Task: estimate the PBEsol result for Cd4MnPd5 in No. 123 (alternating spin-up and spin-down (100) planes).
Answer: density 10.74 g/cm³ and mean distance to the nearest neighbour 2.755 Å

Q: What does PBEsol+DMFT give for Mn3FeRu12 in Im-3m?
A: The largest lasting moment of a d shell in the paramagnet is 1.500 μB, the largest instantaneous moment of a d shell is 2.531 μB and the mass enhancement of the quasiparticles is 2.045.

Task: estimate the LDA result for CoMnVS4 in Cm (spins up-up-down) (remark: doubtful: it includes the strain energy of another functional's geometry).
Answer: energy relative to the parallel start 76.76 meV per Mn atom

Task: estimate the HSE06+D3(BJ) result for TaSe2 in R-3m (+1.6% biaxial strain in the (0001) plane).
Answer: theoretical band gap 0.00 eV
Experiment gives unstrained TaSe2 (phase not stated) a band gap of 0 eV (a metal, no gap).

Q: What does vdW-DF-C09 give for GeSnS2Te2 in No. 164?
A: The volume is 23.9 Å³ per atom.

Task: estimate the PBEsol result for Lu4Sn3PbO14 in No. 166.
Answer: hole mass (harmonic mean over directions) 1.093 m_e

Task: estimate the GLLB-SC result for AgGaS2 in No. 156 (-3% [11-20] uniaxial strain) (remark: doubtful: the cells may differ in a second way, such as a distortion that only some of them made, so their differences needn't come from the stated change).
Answer: mean electron mass 0.16 electron masses

Q: What does MACE-MPA-0 (machine-learned potential) give for RuCo2NiGe4 in No. 6 (remark: without LO-TO splitting)?
A: The top optical phonon is 258 cm⁻¹.

Q: What does LDA (VWN) give for Y8Te3 in No. 166?
A: The density of states within about 0.4 eV of the Fermi level is 1.206 states/eV per atom.

Q: What does HSE06 give for MgCd3Se2Te2 in P3m1?
A: The theoretical band gap is 1.36 eV.

Task: estimate the PET-OMat-S (machine-learned potential) result for Mn3N2 in No. 139 (+1.5% [001] uniaxial strain) (remark: not the ground state).
Answer: volume 9.8 Å³ per atom

Task: estimate the LDA result for GaIn3N2Sb2 in Pm (remark: doubtful: it includes the strain energy of another functional's geometry).
Answer: energy of formation -0.04 eV per atom

Task: estimate the r2SCAN result for V4WC4P in R-3m.
Answer: bulk modulus 275 GPa

Q: What does OFR2 give for PtTa2Te5Se in Cm (remark: doubtful: it includes the strain energy of another functional's geometry)?
A: The energy of formation is -0.42 eV per atom.

Task: estimate the PET-OMat-S (machine-learned potential) result for Pd5Au in C2/m.
Answer: bulk modulus 159 GPa

Task: estimate the r2SCAN result for Au4In4TeSe7 in No. 6.
Answer: hole mass (harmonic mean over directions) 0.450 m_e

Task: estimate the LDA result for Mn2GeAl in No. 123.
Answer: density of states within about 0.2 eV of the Fermi level 1.075 states/eV per atom, mean Fermi velocity 2.486 10⁵ m/s, spin polarisation near the Fermi level -75.38 %, largest spin moment on one atom 1.181 μB, magnetocrystalline anisotropy (positive for an easy axis) -0.039 meV/atom and magnetocrystalline anisotropy per volume (positive for an easy axis) -0.536 MJ/m³

Q: What does SOGGA11 give for Zr6MnSn2 in No. 189 (pressurized to 2 GPa)?
A: The volume is 21.8 Å³ per atom.

Q: What does PBEsol give for Cd4SSe2Te in No. 38?
A: The volume is 28.8 Å³ per atom.

Q: What does r2SCAN give for Hg2Sn2S3Te in No. 99?
A: The volume is 25.2 Å³ per atom.

Q: What does r2SCAN+rVV10 give for TiMoIrO9 in No. 99 (remark: doubtful: it includes the strain energy of another functional's geometry)?
A: The energy of formation is -1.48 eV per atom.

Q: What does HSE06+D3(BJ) give for C2H6N10O2 in No. 2 (pressurized to 6 GPa)?
A: The volume is 7.5 Å³ per atom.
In experiments on C2H6N10O2 (P-1) at ambient pressure, the volume is 8.73 Å³/atom (153 K, diffraction).

Q: What does GAM give for ZrFeRu4 in No. 216?
A: The theoretical band gap is 0.00 eV.

Task: estimate the rev-vdW-DF2 result for NbRe3S4Se4 in No. 187.
Answer: energy of formation -0.44 eV per atom